Simulation summary

* Cu₂MgSnS₂Se₂ in C2, monoclinic: GAM theoretical VBM–CBM gap 0.4 eV
* Au₅Pd in P4/mmm, tetragonal: DFT-r2SCAN electronic density of states near the Fermi level (within about 0.2 eV) 0.305 states/eV per atom
* AgSe in I4/m, tetragonal, +1.2% uniaxial deformation along [001]: DFT-HSE06 theoretical VBM–CBM gap 0.0 eV
* wolframite-type NiMoO₄, under biaxial strain of -1% in the (001) plane: DFT-HSE06 lattice parameter a 4.560 Å, unit-cell parameter b 5.630 Å, lattice parameter c 4.893 Å, ρ_calc 5.781 g/cm3, average nearest-neighbor distance 1.848 Å, shortest Mo–neighbor distance in the first coordination shell 1.770 Å
* Ga₂Al₂B₃Sb₇ in R3m, rhombohedral: DFT-r2SCAN E_form 0.2 eV per atom
* ordered Cd₀.₆₂₅Hg₀.₃₇₅S in P3m1, trigonal, under biaxial strain of +1.6% in the (11-20) plane: DFT-PBEsol strain-induced change in total energy 2.951 meV atom⁻¹, mean in-plane normal stress in the tension-positive convention 1.293 GPa
* NbRh in Pmma, orthorhombic: DFT-PBEsol volume per atom 15 Å^3/atom; vs experiment: NbRh (P4/mmm): volume 15.38 Å³/atom (diffraction)
* Ca₃MoO₆ in C2/m, monoclinic: DFT-r2SCAN (remark: doubtful) hole conductivity effective mass (directional harmonic mean) 4.706 mₑ
* GaSF in P3m1, trigonal, P = 0.5 GPa: HSE06+D3 me* 0.27 mₑ
* Ru₂CuAl₆ in C2/c, monoclinic, -1% uniaxial deformation along [010]: r²SCAN+D3(BJ) volume per atom 16 Å^3/atom
* NbCo₂Si in Fm-3m, cubic: PBEsol+SOC magnetization M 0.4 μB per atom
* Hf6SnBi2 in P-62m, -3% uniaxial strain along [0001]: DFT-r2SCAN electronic density of states near the Fermi level (within about 0.2 eV) 0.510 states/eV per atom, strain-induced change in total energy 7.836 meV atom⁻¹, uniaxial stress (tension positive) -3.386 GPa
* BaYGe₂ in Cmcm, orthorhombic: DFT-r2SCAN volume per atom 28 Å^3/atom
* TiTa4Mo in F-43m: DFT-PBEsol electronic density of states near the Fermi level (within about 0.2 eV) 1.267 states/eV per atom, Hill shear modulus 54.96 GPa, Young's modulus (Voigt–Reuss–Hill average) 150.2 GPa, elastic stiffness c11 259.1 GPa, elastic stiffness c12 152.6 GPa, elastic stiffness c44 56.13 GPa
* WC in P4/nmm, tetragonal, ε_biax = +2.25% in the (100) plane, all other strains zero: DFT (LDA) electronic density of states near the Fermi level (within about 0.2 eV) 0.506 states/eV per atom, mean Fermi velocity ⟨vF⟩ 6.895 10⁵ m/s
* Ag₃PS₄ in Pmn2₁, orthorhombic, -3.6% uniaxial deformation along [010]: DFT-r2SCAN strain-induced change in total energy 1.931 meV atom⁻¹, uniaxial stress (tension positive) -0.834 GPa
* Co₂Cu₄AgNi in Pmm2, orthorhombic: DFT-PBEsol volume per atom 12 Å^3/atom
* Pd6Cu2B in Fm-3m: DFT-PBEsol electronic density of states near the Fermi level (within about 0.2 eV) 0.656 states/eV per atom
* WSn₃S₄Se₄ in R3m, rhombohedral: DFT-PBEsol reflectance at 589 nm 35.54 %, refractive index at 589 nm 2.602, extinction coefficient at 589 nm 1.781, refractive index at 193 nm 1.831, extinction coefficient at 193 nm 2.470
* MnPd₅As in P4/mmm, tetragonal, under biaxial strain of -1% in the (001) plane: DFT-PBEsol (remark: not the ground state) magnetization M 0.0 μB per atom
* ordered Sn₀.₇₅Ge₀.₂₅O₂ in Immm, orthorhombic, under biaxial strain of -1.6% in the (001) plane: MACE-MPA-0 (machine-learned potential) strain-induced change in total energy 9.949 meV atom⁻¹, mean in-plane normal stress in the tension-positive convention -8.737 GPa
* TaCu6Al5 in Cmmm: SG4 volume per atom 13 Å^3/atom
* ordered Mg₀.₂₅Hg₀.₇₅S in R3m, rhombohedral, ε_biax = +4.5% in the (11-20) plane, all other strains zero: DFT-r2SCAN (remark: doubtful: the gap is so narrow that the bands may be crossed or inverted) theoretical minimum direct band gap 0.137 eV
* Hg2Ge2PAs3 in C2: DFT-r2SCAN volume per atom 25 Å^3/atom